First-principles data

We ran r²SCAN+rVV10 on Cr2ZrTe4 (P2_1/m, no. 11) and found that its bulk modulus is 52 GPa.
We ran HSE06 on La2HfO5 (Pnma, no. 62) and found that its calculated least direct gap is 5.61 eV.
When SbAs2I9 (P1) is calculated with r²SCAN+rVV10, the bulk modulus is 11 GPa.
When cobalt(II) telluride (P4/nmm, no. 129) is calculated with r²SCAN+rVV10, the bulk modulus is 31 GPa.
We ran r2SCAN on Co3NiPt5 (I4mm, no. 107) and found that its density is 16.54 g/cm³, its energy above competing phases is 5 meV/atom, its cohesive energy is 5.39 eV/atom and its states at Fermi level is 0.85 per eV per atom.
We ran HSEsol on Mg7Cd8SnSi16P32 (P2) and found that its calculated band gap is 0.57 eV.
We ran r²SCAN+rVV10 on the (0 0 1) face of Ni12Ge3Te2 (I-4m2, no. 119) (no spin) and found that its surface energy is 0.57 J/m².
When a V_N^{0} center in CaScHfN3 (P3_112, no. 151) is calculated with r2SCAN, the change of the net moment by a vacancy is 0.00 μB.
We ran HSE06 on RbK2Li3Cu3(PO4)3 (P1) and found that its net moment is 0.00 μB per atom.
When Ta2FeCo5B2 (P4/mbm, no. 127) is calculated with r2SCAN, the bulk modulus is 251 GPa.
We ran r2SCAN on ThCo3Si2 (P6/mmm, no. 191) and found that its energy of formation is -0.54 eV per atom.
When KTi2O2N (P63/mmc) is calculated with r2SCAN, the density is 4.44 g/cm³, the energy above competing phases is 40 meV/atom, the cohesive energy is 5.85 eV/atom and the states at Fermi level is 0.28 per eV per atom.
We ran r2SCAN on SmGaO3 (R-3c, no. 167) and found that its energy of formation is -2.94 eV per atom.
When Li2ZnSiSe2S2 (Pmn21) is calculated with HISS, the calculated band gap by HISS is 4.12 eV and the calculated excess of the least direct gap over the band gap by HISS is 0.10 eV.
When Ca2Si (Fm-3m) is calculated with r2SCAN, the energy of formation is -0.55 eV per atom. Measurements on Ca2Si (Pnma) find a formation enthalpy of -168 kJ/mol (powder, 298 K, Knudsen effusion mass spectrometry and microbalance).
We ran r²SCAN+rVV10 on the (-112) surface of Mg7MoInSn7Sb16 (P1) and found that its surface energy is 0.61 J/m².
When MgBeSiC2 (P3m1, no. 156) is calculated with HSE06, the calculated least direct gap is 4.05 eV.
When Na5Li(C2O4)3 (P-1, no. 2) is calculated with r²SCAN+rVV10, the shear modulus is 21 GPa and the Young's modulus is 55 GPa.
When the (3 1 1) face of MgZrCo4 (F-43m, no. 216) is calculated with r2SCAN, the surface energy is 2.14 J/m².
When Ba6Bi2Mg2Te5 (R-3m, no. 166) is calculated with r²SCAN+rVV10, the density is 5.33 g/cm³ and the cohesive energy is 3.96 eV/atom.
When YFe3 (R-3m, no. 166) (elements: metals) is calculated with r2SCAN, the energy of the cheapest swap of two unlike atoms is 2.12 eV.
We ran r2SCAN on Cu2GeI4 (P-3m1, no. 164) and found that its net moment is 0.00 μB per atom.
When BaSr4O5 (R-3m) is calculated with r2SCAN, the bulk modulus is 89 GPa.
When LaDy5Al6O18 (Pmc21) is calculated with r2SCAN, the bulk modulus is 208 GPa.
When Be2GaGe2N5 (Cmc21) is calculated with r2SCAN, the bulk modulus is 205 GPa.
When the (2-1-11) surface of NaLuF4 (P3) is calculated with r2SCAN, the surface energy is 0.76 J/m².
We ran HSE06+D3 on InGaSeS2 (R-3m) and found that its volume is 22.7 Å³ per atom.
When Sr2YS3 (I4/mmm, no. 139) is calculated with r²SCAN+rVV10, the volume is 24.6 Å³ per atom.
We ran LAK on Sr18Zn35Si3P34 (P3m1, no. 156) and found that its calculated band gap with spin-orbit coupling is 0.61 eV.
When Cs2Ga2O(BO3)2 (P321) is calculated with r2SCAN, the density is 4.19 g/cm³, the energy above competing phases is 18 meV/atom and the cohesive energy is 5.34 eV/atom.
We ran G0W0@r²SCAN on Tl8Al4Si2Te3Se11 (P1, no. 1) and found that its calculated band gap by G0W0 is 1.78 eV.
When LiLa7Ta7IO32 (P1, no. 1) is calculated with r²SCANh, the volume is 13.5 Å³ per atom.